First-principles data

According to DFT (PBEsol), a (11-20)-oriented InCuAg4 surface (#156) (4.4 Å thick film) (remark: doubtful) has a work function of 4.51 eV.

According to PET-OMAD-S (machine-learned potential), Cu2SrBaSi2 (#164) has a formation energy of -0.30 eV/atom.

According to DFT (PBEsol), bcc Fe (Im-3m) has a calculated band gap of 0.00 eV. Experiment gives it a band gap of 0 eV (a metal, no gap).

According to DFT (PBEsol), the point defect Sr(K) (site 2 of 2) in Li4K2AsSb (#25) (1 in every 8 substituted) (remark: doubtful: the moment doesn't fit the electron count, so bands are partly filled on this k-mesh) has a net spin moment of the cell of 0.704 μB and a largest spin moment on one atom of 0.070 μB.

At the DFT (PBEsol) level, Os4Si3Ge (#146) shows a formation energy of -0.28 eV/atom.

At the hybrid DFT (HSE06) level, a (11-20)-oriented Zn2Mg2BaGe2 surface (#166) (4.5 Å thick film) (remark: doubtful: this k-mesh is coarse for a metal) shows an electron affinity of 3.05 eV.

At the SCAN level, InSbGeTe4 (#160) (remark: doubtful: it includes the strain energy of another functional's geometry) shows a formation energy of -0.15 eV/atom.

At the PBEsol+DMFT level, Co4FeGe (#12) shows a largest lasting moment of a d shell in the paramagnet of 1.512 μB, a largest instantaneous moment of a d shell of 2.212 μB and a mass enhancement of the quasiparticles of 2.284.

According to PET-OMat-S (machine-learned potential), the (11-20) surface of Sc3HfC2Sb2 (P3m1) (8.4 Å film) has a surface energy of 1.41 J/m2.

According to MACE-MPA-0 (machine-learned potential), RuLiO3 (#62) has a formation energy of -1.41 eV/atom.

At the DFT (LDA) level, Au2Nb (#191) shows a density of states within about 0.2 eV of the Fermi level of 0.326 states/eV per atom and a mean Fermi velocity of 5.942 10⁵ m/s.

According to hybrid DFT (HSE06), MgCa5S6 (#12) has a formation energy of -2.18 eV/atom.

According to hybrid DFT (HSE06), a (110)-oriented Al5Ni2RhRu2 surface (#99) (6.3 Å thick film) has a work function of 4.81 eV.

According to r2SCAN+rVV10, Cr substituting for P in Ag3PS4 (Pmn21) (1 in 4) has a substitution energy of -0.09 eV.

According to DFT (r2SCAN), the point defect V(Sb)^× (next to 1 Al, 1 Ga and 2 In) in Al2GaIn3Sb6 (#3) (vs. pure elements, 24 atoms/cell) has a formation energy of 2.71 eV.

At the DFT (r2SCAN) level, beta′-Mg9Si5 shows a lattice constant a of 7.142 Å and a lattice constant c of 12.29 Å. Measurements on Mg9Si5 (P63/m) find a = 7.15, c = 12.15 Å (β′).

According to PBEsol+SOC, a (001)-oriented thallium manganese chloride surface (#62) (7.2 Å thick film) has a magnetic moment of 1.00 μB/atom.

At the optB88-vdW level, the point defect V(Hf)^× (next to 9 Ag and 1 Pd) in Ag3PdHf2 (#99) (simulation box of 24 atoms) shows a density of states within about 0.4 eV of the Fermi level of 0.463 states/eV per atom.

At the DFT (PBEsol) level, the point defect S(F) (site 2 of 3) in Ba2F5 (#72) (1 in every 20 substituted) (remark: doubtful: the average over energy may be far from the value at the Fermi level itself, and can even change the other way) shows a density of states within about 0.4 eV of the Fermi level of 0.117 states/eV per atom.

According to DFT (r2SCAN), HgZn3Cu2B2Se8 (#5) has an electron effective mass of 0.13 m_e.

At the rigid-ion Morse (force field) level, a (001)-oriented SnGeO4 surface (#12) (7.4 Å thick film) shows a surface energy of 1.04 J/m2.

At the hybrid DFT (HSE06) level, the point defect P(As) (next to 2 Si) in Ba3Si2As4 (#15) (1 in every 16 substituted) shows a substitution energy of -0.03 eV.

According to hybrid DFT (HSE06), a (001)-oriented Sn6Rh4Ba surface (#121) (9.6 Å thick film) has a calculated band gap of 0.00 eV.

According to HSEsol, the point defect Hf(Ti) (site 2 of 4) in Zn2NbTi9 (#123) (1 in every 18 substituted) has a density of states within about 0.4 eV of the Fermi level of 0.865 states/eV per atom.

At the DFT (PBEsol) level, K2RbAuBr2 (Imm2) shows a bulk modulus of 14 GPa.

According to hybrid DFT (HSE06), a (101)-oriented ZnMg4Sr5 surface (#123) (4.0 Å thick film) (remark: doubtful: it includes the strain energy of another functional's geometry) has a surface energy of 0.57 J/m2.

At the DFT (r2SCAN) level, the point defect V(Zn)^× (next to 2 Pt and 1 Zn) in Zn3PtY2 (#25) (simulation box of 24 atoms) shows a density of states within about 0.4 eV of the Fermi level of 0.622 states/eV per atom.

According to DFT (LDA), a (110)-oriented NiScMg surface (#123) (4.5 Å thick film) has a work function of 3.64 eV.

At the DFT (PBEsol) level, the point defect Mn(Cr) (site 2 of 4) in Cr8WTa3 (#156) (1 in every 24 substituted) shows a density of states within about 0.4 eV of the Fermi level of 1.142 states/eV per atom.

According to AM05, YAuBi2 (C2/m) has a density of states within about 0.4 eV of the Fermi level of 0.435 states/eV per atom.

According to MACE-MPA-0 (machine-learned potential), Hf7ZrC2N2 (C2) has a volume of 16.0 Å³/atom.

At the r2SCAN+SOC level, a (010)-oriented CdCu2GeS3Te surface (#8) (15.8 Å thick film) (remark: doubtful: it includes the strain energy of another functional's geometry) shows a surface energy of 0.48 J/m2.